In experiments on unstrained TiN (rock-salt (B1), Fm-3m), the band gap is 0 eV (a metal, no gap).
Q: What does LDA give for titanium nitride (under biaxial strain of -1% in the (001) plane)?
A: The computed band gap is 0.0 eV.

Task: estimate the HSE06@PBE result for NbLaBa₂O₆ (C2/m).
Answer: computed band gap 5.0 eV

When unstrained KTa0.5Nb0.5O3 (alloy) is measured, the band gap is 3.6 eV.
Task: estimate the HSE06@PBE result for NbTaK₂O₆ (Pm) (under biaxial strain of -1.5% in the (001) plane).
Answer: computed band gap 3.6 eV

Task: estimate the PBE result for AlInSc₂N₄ (P4/mmm) (under uniaxial strain of -1.5% in the [001] direction).
Answer: computed band gap 0.9 eV

Task: estimate the HSE06@PBE result for LuCsC₂O₆ (C2/c) (under uniaxial strain of +2% in the [100] direction).
Answer: computed band gap 6.5 eV

In the lab, In2Ge2O7 (C2/m) shows a band gap of 4.43 eV.
Q: What does revPBE+D3(BJ) give for indium germanate (Fd-3m)?
A: The computed band gap is 1.1 eV.

Task: estimate the PBEsol result for NbTaNa₂O₆ (P4/mmm).
Answer: computed band gap 1.7 eV

Task: estimate the PBEsol result for BiSc3N4 (C2/m).
Answer: computed band gap 0.6 eV

Q: What does vdW-DF2 give for ZnCdLi₂F₆ (R3) (under biaxial strain of -1.5% in the (11-20) plane)?
A: The computed band gap is 4.0 eV.

Q: What does r2SCAN give for dinickel germanide (P6₃/mmc)?
A: The computed band gap is 0.0 eV.

Task: estimate the PBE result for AlW₂Ti₂C₃ (P3m1) (under biaxial strain of +0.5% in the (0001) plane).
Answer: computed band gap 0.0 eV

Task: estimate the HSE06 result for Ga₂In₂As₃Sb (Pm) (remark: doubtful: the step to a band edge, which was taken from another method's bands, may not hold here).
Answer: computed band gap 0.0 eV

In the lab, Ni3Sn2S2 (R-3m) at ambient pressure shows a band gap of 0 eV (metallic, no gap).
Q: What does LDA give for shandite-type Ni3Sn2S2 (R-3m) (at 10 GPa)?
A: The computed band gap is 0.0 eV.

Q: What does HSEsol give for cubic perovskite potassium manganese fluoride?
A: The computed band gap is 4.9 eV.

Task: estimate the GW (G₀W₀@PBE) result for Al2PAs (R3m) (-1% biaxial strain in the (0001) plane).
Answer: computed band gap 2.0 eV

In the lab, unstrained SiO2 (phase not stated) shows a band gap of 9.0 eV (300 K).
Q: What does HSE06@PBE give for alpha-cristobalite silica (P4₁2₁2) (+2% (100) biaxial strain, out-of-plane dimension fixed)?
A: The computed band gap is 7.3 eV.